ordered Ga$_{0.5}$Al$_{0.5}$Se, bismuth atom occupying a selenium lattice site (next to 3 Ga) in a sheet, 25% Bi | vdW-DF2 (remark: doubtful) | work function 4.92 eV
hexagonal Ta2 Zr1 (space group P6$_3$/mmc, hexagonal), (10$\bar{1}$0) face, 4.8 Å film | HSE06 (remark: doubtful: it includes the strain energy of another functional's geometry) | surface energy 2.03 J/m2
tetragonal Ag1 Ni1 Ti4 (space group P4/mmm, tetragonal) | PBEsol | density of states within about 0.4 eV of the Fermi level 0.761 states/eV per atom | shear modulus (Hill average) 58.99 GPa | Young's modulus (Hill average) 155.0 GPa | elastic constant C11 230.6 GPa | elastic constant C12 71.28 GPa | elastic constant C13 119.6 GPa
Pt5Cu4 (space group I4/mmm), (100) surface, 16.1 Å film | PBEsol | density of states within about 0.2 eV of the Fermi level 0.952 states/eV per atom
tetragonal Al3 Ni1 Rh2 (space group P4/mmm, tetragonal), neutral missing aluminum atom (14-fold site), 24-atom cell, from the pure elements | HSE06 (remark: doubtful: it includes the strain energy of another functional's geometry) | defect formation energy 2.60 eV
Sr3NbTi2O9 (space group P-3m1), neutral O vacancy (next to 2 Ti), 30-atom cell | r2SCAN+D3(BJ)-ATM | density of states within about 0.4 eV of the Fermi level 0.289 states/eV per atom
tetragonal Br1 I5 Rb2 Ti1 (space group I4mm, tetragonal), neutral iodine antisite on the bromine site, 36-atom cell | HSE06 | mean outward shift of the defect site's first shell of neighbours 0.143 Å | largest shift of a host atom 0.143 Å
aluminum arsenide, (110) face, 10.0 Å film | PBE0@PBE | ionization energy 6.10 eV; vs expt.: AlAs (F-43m): ionisation energy 6 eV
tetragonal C1 K1 O1 (space group I4/mmm, tetragonal) | HSE06 | calculated band gap 3.49 eV
La2ScGe2 (space group P4/mbm) | r2SCAN | energy of formation -0.89 eV/atom
tetragonal As1 O8 V1 Y2 (space group I$\bar{4}$m2, tetragonal), (100) face, 10.6 Å film | r2SCAN | ionization energy 7.67 eV
2H-zinc sulfide, carbon atom occupying a zinc lattice site, 1 in 24 | revM06 (remark: doubtful) | calculated widest gap near the Fermi level 2.888 eV; vs expt.: undoped ZnS (P63mc): band gap 3.87 eV
orthorhombic Nb1 Ta11 (space group Cmmm, orthorhombic) | SevenNet-l3i5 (machine-learned potential) | lowest optical phonon at the zone centre (negative if imaginary) 67.16 cm⁻¹
tetragonal Al2 Rh1 Ta1 (space group P4/mmm, tetragonal) | PBEsol (remark: without LO-TO splitting) | top optical phonon 381 cm-1
monoclinic Ag1 K1 Mg1 S2 (space group P2/c, monoclinic), neutral sulfur antisite on the silver site, 40-atom cell | M08-HX (remark: doubtful) | calculated widest gap near the Fermi level 3.326 eV
delta-tungsten carbide | r2SCAN+D3(BJ) | density of states within about 0.4 eV of the Fermi level 0.145 states/eV per atom
In3 Ti4, (0001) film, about 12 Å thick ({0001} on the underlying hexagonal axes), with Zn for the outermost In | HSE06 | calculated band gap 0.00 eV
In6 Y1, (100) film, about 10 Å thick | PBEsol | work function 3.99 eV
orthorhombic Al1 La2 Si1 (space group Pmc2$_1$, orthorhombic), arsenic atom occupying a silicon lattice site, 1 in 8 | r2SCAN | substitution energy -1.29 eV
Zr5BN4 (space group I4/m) | PBEsol | density of states within about 0.4 eV of the Fermi level 0.282 states/eV per atom
trigonal B4 Hf1 Y1 (space group P$\bar{3}$m1, trigonal), titanium atom occupying a hafnium lattice site, 1 in 9 | HSE06 (remark: doubtful: it includes the strain energy of another functional's geometry) | substitution energy 0.24 eV
orthorhombic Ag1 La1 S2 Sr1 Te1 (space group Cmcm, orthorhombic), bismuth atom occupying a tellurium lattice site, 25% Bi | r2SCAN | lattice constant a 4.172 Å | lattice constant b 14.70 Å | lattice constant c 11.66 Å | mean distance from the doped site to its 2 nearest neighbours 2.770 Å | change in volume per atom 1.254 %
tetragonal Ir1 Ni2 Pd1 Si2 (space group P4mm, tetragonal) | PBEsol | elastic constant C33 398.0 GPa | elastic constant C44 87.65 GPa | Poisson's ratio (Hill average) 0.355 | longitudinal speed of sound in a polycrystal 5.651 km/s | transverse speed of sound in a polycrystal 2.678 km/s | elastic Debye temperature 389.3 K
orthorhombic Cu1 Sr2 (space group Pnma, orthorhombic), (010) face, 8.6 Å film | rev-vdW-DF2 (remark: doubtful: it includes the strain energy of another functional's geometry) | surface energy 0.59 J/m2